First-principles data

When Sc6InSn [P4/mmm] is calculated with r2SCAN meta-GGA, the modulus of rigidity (G) is 41.6 GPa, the Young's modulus E is 103 GPa, the Poisson's ratio ν is 0.24, the calculated density is 4.53 g cm⁻³, the bulk modulus B is 67.5 GPa and the universal elastic anisotropy index is 0.60.
When SrY2Se4 [Pnma] is calculated with r2SCAN + spin-orbit coupling, the spin-splitting energy ΔE (VB) is 0.00 meV, the spin-splitting coefficient α_VB is 0.00 eV Å, the spin-splitting energy ΔE (CB) is 0.00 meV and the k-linear conduction-band spin-splitting coefficient is 0.00 eV Å.
We ran r2SCAN meta-GGA on La3RhGa3Ge2 [P-62m] and found that its CIELAB lightness is 78, its CIELAB a* (+ red, − green) is 2, its CIELAB b* is 1 and its CIELAB chroma C* is 2.
When Ti2VSbN [Cmcm] is calculated with r2SCAN meta-GGA, the magnitude of the V quadrupole coupling constant is 6.12 MHz, the highest V NQR frequency is 1.31 MHz, the V_zz at the Sb nucleus is 22.1 ×10²¹ V/m², the asymmetry parameter of the electric field gradient at Sb is 0.33, the magnitude of the Sb quadrupole coupling constant is 290 MHz and the highest Sb NQR frequency is 85.1 MHz.
When Mn3Ir [Pmmn] is calculated with r2SCAN meta-GGA, the unscreened Drude plasma frequency ħω_p is 3.47 eV, the lowest bare plasma energy over all polarisations is 3.19 eV, the solar absorptance of an opaque sample is 43 %, the light transmittance τ_v of a 10 nm layer is 21 % and the average interband contribution to Im(ε) in the 800–2500 nm range is 38.
We ran HSE06 hybrid DFT on Tl2PtCl6 [Fm-3m] and found that its calculated energy gap is 2.6 eV.
We ran r2SCAN+rVV10 on Rb3LaSb2Te6 [C2/m] and found that its magnitude of the Sb quadrupole coupling constant is 24.0 MHz and its highest Sb NQR frequency is 7.21 MHz.
When Rh4Sn3As [Pm] is calculated with r2SCAN meta-GGA, the interband ε_2 at 3 eV is 14 and the interband ε_2 at 5 eV is 11.
When CrRuIr2 [Pmm2] is calculated with r2SCAN meta-GGA, the V_zz at the Cr nucleus is -0.63 ×10²¹ V/m², the asymmetry parameter of the electric field gradient at Cr is 0.72, the magnitude of the Cr quadrupole coupling constant is 2.27 MHz, the highest Cr NQR frequency is 1.23 MHz, the V_zz at the Ru nucleus is 2.24 ×10²¹ V/m² and the asymmetry parameter of the electric field gradient at Ru is 0.56.
When YMg2Rh [Cmcm] is calculated with r2SCAN meta-GGA, the d_NN(Mg–Rh) is 2.73 Å and the d_NN(Y–Rh) is 2.88 Å.
We ran r2SCAN+rVV10 on C14H10S5 [P-1] and found that its volume per atom is 12 Å^3/atom.
We ran r2SCAN meta-GGA on Au2GaBi [C2/m] and found that its width of the hyperbolic frequency range is 0.00 eV and its average interband contribution to Im(ε) in the 800–2500 nm range is 51.
We ran r2SCAN+rVV10 on K4HgP2 [R-3m] and found that its electron density-of-states effective mass is 0.32 m_0, its conduction-band effective DOS at 300 K is 4.5e+18 cm^-3, its spacing of the two lowest CBs is 1.63 eV, its m_h is 4.0 m_0, its m_h* (DOS) is 9.9 m_0 and its effective density of states in the valence band at 300 K is 7.9e+20 cm^-3.
When Ba2CaAu4Sn3 [P-4m2] is calculated with r2SCAN meta-GGA, the DOS at the Fermi level is 0.40 per eV per atom.
When FrCaP [P4/nmm] is calculated with r2SCAN+rVV10 shifted to the HSE06 gap, the calculated onset–gap separation (E_onset − E_gap) is 0.35 eV, the direct absorption onset at α = 10 μm⁻¹ is 2.74 eV, the direct contribution to the absorption coefficient at 589 nm is 0.00 per μm and the photovoltaic efficiency limit of a 0.5 μm film from direct optical transitions is 11.5 %.
We ran r2SCAN meta-GGA on La2Pt2In [Cmmm] and found that its interband ε_2 at 3 eV is 14 and its interband ε_2 at 5 eV is 7.4.
We ran r2SCAN+rVV10 on C12H18Cl4N4Zn [P-1] and found that its d_NN(N–H) is 1.01 Å, its d_NN(H–C) is 1.08 Å, its d_NN(N–C) is 1.34 Å, its d_NN(H–Cl) is 2.12 Å and its d_NN(Zn–Cl) is 2.25 Å.
When Sc4Ni2Pt [R-3m] is calculated with r2SCAN meta-GGA, the d_NN(Sc–Ni) is 2.68 Å and the d_NN(Sc–Pt) is 2.79 Å.
We ran HSE06 hybrid DFT on Rb2YPaTe4 [P2/m] and found that its calculated energy gap is 0.0 eV.
We ran r2SCAN+U on K3LiCr2Cl9 [P-3m1] and found that its mean Cr spin magnetic moment including the spin polarization it induces is 3.5 μ_B.
We ran r2SCAN meta-GGA on BaCaGa [P4/nmm] and found that its real permittivity ε′ at 633 nm is -1.5 and its absorptive part ε_2 of the complex permittivity for 633 nm light is 16.
We ran r2SCAN+rVV10 on C2H4LiNaO5 [P-1] and found that its bulk modulus is 26 GPa.
We ran r2SCAN meta-GGA on BaSrAl2 [Amm2] and found that its average Ba Bader charge is 1.09 e, its average Sr Bader charge is 1.28 e and its average Al Bader charge is -1.19 e.
As measured, Sr2InTaO6 (P21/c) has a band gap of 3.84 eV (powder, diffuse reflectance). We ran HSE06 hybrid DFT on Sr2InTaO6 [P21/c] and found that its calculated direct band gap is 6.00 eV, its calculated E_gap with SO coupling is 5.85 eV and its calculated smallest direct gap including spin–orbit coupling (SOC) is 5.95 eV.
When ScZrSi2 [Amm2] is calculated with r2SCAN meta-GGA, the volume per atom is 18 Å^3/atom.
We ran r2SCAN+U on InTi2(PO4)3 [R-3c] and found that its energy separation between the two highest valence bands is 0.00 eV.
We ran r2SCAN meta-GGA on Ca3Ag2Au [Cmmm] and found that its average Ca Bader charge is 1.35 e, its average Ag Bader charge is -1.22 e and its average Au Bader charge is -1.62 e.
We ran r2SCAN meta-GGA on Na4Ce3SnS8 [R-3m] and found that its V_zz at the Sn nucleus is 0.35 ×10²¹ V/m² and its asymmetry parameter of the electric field gradient at Sn is 0.18.
When Hf2VAl [P4/mmm] is calculated with r2SCAN meta-GGA, the CIELAB lightness is 77, the CIELAB a* (+ red, − green) is 0.00, the CIELAB b* is -2 and the CIELAB chroma C* is 2.
We ran r2SCAN+rVV10 on SrICl [P21/m] and found that its calculated energy gap is 4.9 eV.
We ran r2SCAN+rVV10 on TaSiSe [P4/nmm] and found that its CIELAB lightness is 67, its CIELAB a* (+ red, − green) is 4, its CIELAB b* is -4 and its CIELAB chroma C* is 6.
We ran r2SCAN+rVV10 on RbTlBeCl4 [P21/m] and found that its per-atom electron population of the occupied Rb(4p) states is 6.0, its Rb 4p-band center vs. VBM (occupied states) is -8.56 eV, its per-atom electron population of the occupied Tl(6s) states is 1.9, its Tl 6s-band center vs. VBM (occupied states) is -2.54 eV, its per-atom electron population of the occupied Tl(6p) states is 0.7 and its per-atom electron population of the occupied Cl(3p) states is 5.5.